{"compound": "SrPb3V2O8", "space_group": "Amm2", "system": "at the lattice parameters of Ba3SrV2O8", "method": "HSE06", "magnetic moment [μB per atom]": 0.14}
{"compound": "Ti6CoCu", "space_group": "I4/mmm", "method": "EAM (force field)", "lowest optical phonon at the zone centre (negative if imaginary) [cm⁻¹]": 103.2}
{"compound": "TiRuAl2", "space_group": "F-43m", "method": "r2SCAN", "theoretical band gap [eV]": 0.62}
{"compound": "Mg4PdCu2", "space_group": "R-3m", "method": "PET-OMat-S (machine-learned potential)", "bulk modulus [GPa]": 59}
{"compound": "Sr2Co3Ag4", "space_group": "Fmmm", "method": "MACE-MPA-0 (machine-learned potential)", "remark": "not the ground state", "volume [Å³ per atom]": 19.5}
{"compound": "LaSc3As4Se4", "space_group": "Pm", "system": "biaxial ε∥ = +0.75%, (010) plane", "method": "HSE06", "longest distance from Se to its first shell of neighbours [Å]": 3.350, "strain normal to the (010) plane [%]": -0.497}
{"compound": "MnGe (manganese monogermanide)", "space_group": "P6/mmm", "system": "non-spin-polarized", "method": "LDA", "theoretical band gap [eV]": 0.00, "experimental value": "MnGe (P213): band gap 0 eV (a metal, no gap)"}
{"compound": "EuAgTeF", "space_group": "P4/nmm", "method": "PBEsol+SOC", "magnetic moment [μB per atom]": 1.74}